Calculations on Tb₁₂P₃Se₁₀ (#2) with DFT-r2SCAN yield a ρ_calc of 7.53 g/cm3, an E_hull (compound itself excluded from the hull) of -4 meV per atom and a DOS(EF) of 0.32 per eV per atom. With DFT-r2SCAN, we obtain for Ca2Pd6Al (Fm-3m) a shear modulus G of 18 GPa and a Young modulus of 50 GPa. With DFT-r2SCAN, we obtain for In₆MgTe₇ (#148) a bulk modulus K of 46 GPa. With r2SCAN+rVV10, we obtain for Sn₄IrLi (#140) a shear modulus G of 58 GPa and a Young modulus of 143 GPa. Calculations on Mo₇TaK₈O₂₄ (#221) with DFT-r2SCAN yield a shear modulus G of 129 GPa and a Young modulus of 321 GPa. Calculations on Cu₂Dy₂Ge₃ (#63) with DFT-r2SCAN yield an electrical resistivity at 300 K of 36.3 μΩ-cm. Calculations on GeVO₃ (#148) with r2SCAN+U yield a bulk modulus K of 204 GPa. Calculations on ReB2-type WB₂ with DFT-r2SCAN yield a vF (rms) of 6.56 10⁵ m/s, an ωp,a of 2.93 eV, a plasma frequency along the b axis of 2.93 eV and a c-axis plasma energy ħω_p of 4.42 eV. Calculations on Ag₄Cs₇ (#143) with DFT-r2SCAN yield a ΔHf of 0.03 eV/atom. Calculations on Cd₅P₂I₄ (#8) with DD-RSH-CAM with spin-orbit coupling yield a calculated energy band gap of 2.53 eV. With DFT-r2SCAN, we obtain for Rb5Ge2H4 (P-1) a bulk modulus K of 5 GPa. Calculations on Ti₂PbBaO₆ (#156) with MPB, on r2SCAN with the gap of HSE06 yield a smallest centre-to-centre separation of a waveguide pair at λ = 532 nm of 621 nm. With DFT-r2SCAN, we obtain for La3MgSb5 (P63/mcm) a ΔHf of -1.05 eV/atom. Calculations on NaBaBr3 (Pnma) with DD-RSH-CAM with spin-orbit coupling yield a calculated smallest vertical gap relative to the band gap Eg, both from DD-RSH-CAM of 0.00 eV. With r2SCAN, of the electrons alone, at long wavelengths, we obtain for NaLiMg₂AlP₃O₁₂ (#45) an index of refraction of 1.646 and a birefringence δ of 0.008. With r2SCAN+rVV10, we obtain for BiNdBr (#129) a bulk modulus K of 42 GPa. Calculations on GaInLiGeAs (#160) with Meep, on r2SCAN+rVV10 with the gap of HSE06 yield a polarization extinction ratio (PER) of the wire grid at 365 nm of 49.5 dB and a wire-grid transmittance T at λ = 365 nm of 59 %. With ensemble Monte Carlo (on r2SCAN's valleys corrected by HSE06), we obtain for In₂CuAgS₄ (#7) (bands: hse06, direction: fastest, kelvin: 300, field: 100, length: 50) a maximum electron drift velocity of 1.97 10⁷ cm/s, an electric field to reach 90% of the maximum electron drift velocity of 20 kV/cm, an electric field at peak electron drift velocity of 28 kV/cm, a percentage fall in electron velocity from its maximum on doubling the field of 29 %, an electron drift velocity at 100 kV/cm of 0.89 10⁷ cm/s and a mean electron energy ⟨E⟩ (F = 100 kV/cm) of 0.986 eV. With DFT-r2SCAN, we obtain for PbTh2O2 (I4/mmm) a net magnetization of 0.00 μB/atom. Calculations on SnZnCs₂Te₄ (#9) with r2SCAN+rVV10 yield a ρ_calc of 4.88 g/cm3, an E_hull (compound itself excluded from the hull) of -9 meV per atom and an E_coh of 2.89 eV/atom. With DFT-r2SCAN, we obtain for 2H-AlCuO₂ (temperature: 300) a phonon thermal conductivity along the c axis at 300 K from r2SCAN Boltzmann transport calculations of 78.23 W m-1 K-1 and a r2SCAN lattice thermal conductivity to linear CTE ratio κL/α at 300 K of 9.74 MW/m. Experiment gives AlCuO2 (delafossite, R-3m) a thermal conductivity of 3.5 W/(m K) (298 K, bulk material). With DFT-r2SCAN, we obtain for La₅Sb₃ (#193) a shear modulus G of 30 GPa and a Young modulus of 77 GPa. Calculations on Be₂NiCo (#123) with r2SCAN+rVV10 yield a ΔHf of -0.35 eV/atom. With r2SCAN, for the best-conducting or the mean polarisation, we obtain for Li₆GeSbSeS (#107) (remark: above a zero of ε1 at 2.98 eV that is too damped to count) a lowest plasmon energy (best-conducting or mean polarization) of 14.66 eV. Calculations on Ti₂Zr₇O₉ (#189) with Meep, on r2SCAN+U yield a wire-grid polarization extinction ratio (PER) at 365 nm of 25.2 dB and a transmittance of the wire-grid polarizer at 365 nm of 66 %. Calculations on ZrSrSe₃ (#62) with r2SCAN+rVV10 yield a net magnetization of 0.00 μB/atom. With r2SCAN+rVV10, we obtain for BiPbBa₂O₆ (#148) an absolute reflectance anisotropy between polarizations at 555 nm of 0 points. With DFT-r2SCAN, we obtain for the (331) surface of Heusler SnNi₂Li (nonmagnetic calculation) a vacuum work function of 3.81 eV. With DFT-HSE06, we obtain for Sr3IrO6 (P21/c) a phonon MFP at 50% of cumulative κL at 300 K from the HSE06 Boltzmann transport equation of 16.8 nm and a 4ph share of the total scattering rate of heat-carrying phonons at 300 K (HSE06 phonon BTE) of 15.0 %. With r2SCAN+rVV10, we obtain for U₃BaK₄O₁₂ (#42) a calculated Kane energy parameter of the lowest vertical band-to-band transition of 0.00 eV. With r2SCAN+U, we obtain for CuO (P42/m) a shear modulus G of 45 GPa and a Young modulus of 125 GPa. Experiment gives CuO (C2/c) a shear modulus of 47 GPa (polycrystal, measured elastic data extrapolated to full density) and a Young's modulus of 125 GPa (polycrystal, measured elastic data extrapolated to full density). With r2SCAN+U, we obtain for V₃Ni₂BiK₂O₁₂ (#142) a maximum local magnetic moment of 1.71 μB, a magnetic polarization J of 0.00 T and an energy change from FM to the most stable non-FM ordering of -1 meV per magnetic atom.